Computed values

crystal; symmetry; case; functional; remark; result; measured
MoNiGe; Imma; -; LDA; -; electronic density of states near the Fermi level (within about 0.2 eV) 0.657 states/eV per atom; -
PtPd2; Cmcm; on the lattice of PtNi2; PBEsol; -; electronic density of states near the Fermi level (within about 0.2 eV) 1.424 states/eV per atom; -
AuGa7; Fm-3m; -; PBEsol; -; electronic density of states near the Fermi level (within about 0.2 eV) 0.334 states/eV per atom; -
tetragonal MoVCu₂Ge₄; No. 99; -; LDA; -; electronic density of states near the Fermi level (within about 0.2 eV) 0.460 states/eV per atom; -
TaPd2Ni; P4/mmm; -; r2SCAN; -; "electronic density of states near the Fermi level (within about 0.2 eV) 1.165 states/eV per atom; mean Fermi speed 2.160 10⁵ m/s; spin polarization near the Fermi level 49.35 %; highest spin magnetic moment among all atomic sites 0.350 Bohr magnetons"; -
rhombohedral LaPt₂Si; No. 166; -; BLYP+SOC; -; "electronic density of states near the Fermi level (within about 0.2 eV) 0.462 states/eV per atom; mean Fermi speed 5.547 10⁵ m/s"; -
monoclinic BaZnIn; No. 12; -; optB88-vdW; -; electronic density of states near the Fermi level (within about 0.2 eV) 0.782 states/eV per atom; -
tetragonal Mg₆AgSn; No. 123; same cell size and shape as Mg₆InSn; r2SCAN; -; electronic density of states near the Fermi level (within about 0.2 eV) 0.330 states/eV per atom; -
orthorhombic ZrIrCu; No. 63; at 20 gigapascals; TM; -; electronic density of states near the Fermi level (within about 0.2 eV) 0.569 states/eV per atom; -
tetragonal CoNi₂Al₃; No. 123; -; r2SCAN; -; "electronic density of states near the Fermi level (within about 0.2 eV) 0.441 states/eV per atom; Hill shear modulus 97.34 GPa; modulus of elasticity (Hill average) 248.1 GPa; single-crystal elastic constant C11 280.1 GPa; single-crystal elastic constant C12 122.7 GPa; single-crystal elastic constant C13 153.4 GPa"; -
rhombohedral ZnSc₂O; No. 160; -; HSE06; -; "electronic density of states near the Fermi level (within about 0.2 eV) 0.526 states/eV per atom; mean Fermi speed 3.417 10⁵ m/s"; -
hexagonal NiSb; -; -; r2SCAN; -; "electronic density of states near the Fermi level (within about 0.2 eV) 0.462 states/eV per atom; mean Fermi speed 7.140 10⁵ m/s"; -
tetragonal LuRuZn₂; No. 139; -; r2SCAN; -; "electronic density of states near the Fermi level (within about 0.2 eV) 0.362 states/eV per atom; mean Fermi speed 6.346 10⁵ m/s; intraband plasma frequency ω_p (isotropic average) 5.072 eV; bare in-plane plasma frequency ω_p,ab 5.353 eV; ħω_p,c 4.459 eV; (ρλ)_avg over directions 12.91 10⁻¹⁶ Ω m²"; -
hexagonal MoRu₂; No. 194; -; LDA; -; electronic density of states near the Fermi level (within about 0.2 eV) 0.912 states/eV per atom; -
tetragonal YScTa; No. 107; -; rVV10; -; "electronic density of states near the Fermi level (within about 0.2 eV) 1.183 states/eV per atom; mean Fermi speed 2.709 10⁵ m/s"; -
trigonal Zr₂C; No. 164; -; revTPSS; -; "electronic density of states near the Fermi level (within about 0.2 eV) 0.688 states/eV per atom; mean Fermi speed 2.875 10⁵ m/s"; -
tetragonal PdCu₄; No. 87; under uniaxial strain of +1.5% in the [001] direction; HSE12s; -; "electronic density of states near the Fermi level (within about 0.2 eV) 0.235 states/eV per atom; strain-induced change in total energy 0.536 meV per atom; σ (uniaxial, tension positive) 0.936 GPa"; -
trigonal AuPd; No. 156; -; PBEsol; -; "electronic density of states near the Fermi level (within about 0.2 eV) 1.036 states/eV per atom; mean Fermi speed 3.283 10⁵ m/s; intraband plasma frequency ω_p (isotropic average) 5.239 eV; bare in-plane plasma frequency ω_p,ab 5.571 eV; ħω_p,c 4.502 eV; (ρλ)_avg over directions 9.388 10⁻¹⁶ Ω m²"; -
hexagonal NbZr₂; No. 191; -; r2SCAN+SOC; -; electronic density of states near the Fermi level (within about 0.2 eV) 1.216 states/eV per atom; -
BaLaTi2O5; P4/mmm; -; r2SCAN+D3(BJ)-ATM; -; electronic density of states near the Fermi level (within about 0.2 eV) 0.373 states/eV per atom; -
tetragonal La₃SnC; No. 107; -; SG4; -; electronic density of states near the Fermi level (within about 0.2 eV) 0.755 states/eV per atom; -
CrB-type ScSi; -; under uniaxial strain of -3% in the [010] direction; HISS; -; "electronic density of states near the Fermi level (within about 0.2 eV) 0.383 states/eV per atom; mean Fermi speed 5.900 10⁵ m/s; strain-induced change in total energy 13.83 meV per atom; σ (uniaxial, tension positive) -8.567 GPa"; -
Zr2RuN3; P-3m1; -; LAK; -; electronic density of states near the Fermi level (within about 0.2 eV) 0.342 states/eV per atom; -
Ti3Cu4; I4/mmm; -; LDA; -; "electronic density of states near the Fermi level (within about 0.2 eV) 0.632 states/eV per atom; spin polarization near the Fermi level -0.32 %; highest spin magnetic moment among all atomic sites 0.118 Bohr magnetons"; ordered moment = 0.17 μB (single crystal, for Ti, 5 K, single-crystal neutron diffraction)
hexagonal Mo₃WN₄; No. 187; under uniaxial strain of -1.6% in the [11-20] direction; r2SCAN; -; "electronic density of states near the Fermi level (within about 0.2 eV) 0.493 states/eV per atom; strain-induced change in total energy 4.459 meV per atom; σ (uniaxial, tension positive) -9.126 GPa"; -
MgAg4Zn2Ga; P4/mmm; -; LDA; -; electronic density of states near the Fermi level (within about 0.2 eV) 0.253 states/eV per atom; -
A15 Cr₃Si; -; -2.4% isotropic strain within the (001) plane; PBEsol; -; "electronic density of states near the Fermi level (within about 0.2 eV) 0.633 states/eV per atom; strain-induced change in total energy 24.93 meV per atom; average in-plane normal stress (+ tensile, − compressive) -15.69 GPa"; -
MgYPdGa; F-43m; -; WC; -; "electronic density of states near the Fermi level (within about 0.2 eV) 0.504 states/eV per atom; mean Fermi speed 6.344 10⁵ m/s"; -
MnFe2Pt; R-3m; -; BEEF-vdW; not the ground state; "electronic density of states near the Fermi level (within about 0.2 eV) 0.786 states/eV per atom; mean Fermi speed 3.464 10⁵ m/s; spin polarization near the Fermi level -36.35 %; highest spin magnetic moment among all atomic sites 3.189 Bohr magnetons"; -
full-Heusler HfNi₂Sn; -; -; PBEsol; -; "electronic density of states near the Fermi level (within about 0.2 eV) 0.527 states/eV per atom; mean Fermi speed 3.990 10⁵ m/s; intraband plasma frequency ω_p (isotropic average) 4.107 eV; (ρλ)_avg over directions 13.37 10⁻¹⁶ Ω m²"; -
CdTi2C; R3m; -; r2SCAN; -; "electronic density of states near the Fermi level (within about 0.2 eV) 0.551 states/eV per atom; mean Fermi speed 3.433 10⁵ m/s"; -
CrIrSe; Cmcm; on the lattice of CrIrTe; HSE12; -; electronic density of states near the Fermi level (within about 0.2 eV) 0.212 states/eV per atom; -